crystal  space group  system  functional  remark  result  experimental value
matlockite-type BaClF  P4/nmm  -  PBE  -  Voigt–Reuss–Hill shear modulus 18.02 GPa; E_VRH 47.14 GPa; c11 67.86 GPa; c12 22.57 GPa; c13 32.30 GPa; c33 57.80 GPa  C11 71.9 GPa (sound velocities), C12 28.2 GPa (sound velocities), C13 31.9 GPa (sound velocities), C33 65.6 GPa (sound velocities)
(1 0 0)-oriented AgFSeSr surface  P4/nmm  film thickness 4.2 Å  PBE  -  ionization energy 4.44 eV  -
Li5O5Ta  C2/m  neutral vacant Li site (site 1 of 3), 33-atom simulation cell, with respect to the elemental phases  PBEsol  -  formation energy 4.71 eV  -
lonsdaleite (C)  P63/mmc  N substituting for C, 1 in 48  PBEsol  -  ΔE_sub 4.24 eV  -
(0 0 1)-oriented MnO4Sr2 surface  I4/mmm  film thickness 18.8 Å  r2SCAN  not the ground state  electron affinity χ 3.75 eV  -
tetragonal HfO3Sr  -  vanadium dopant on a Hf site, 1/8 substitution  PBE  -  net spin magnetisation per cell 1 Bohr magnetons; maximum local spin moment 0.790 Bohr magnetons  -
BiGa2Se4  P4/nnc  neutral vacant Bi site, 28-atom simulation cell, with respect to the elemental phases  PET-OMat-S (machine-learned potential)  doubtful  formation energy 1.81 eV  -
O2Si  -  (100)-oriented film, thickness of about 10 Å, with substitution of the outermost O by S  PBE  -  ionization energy 4.36 eV  -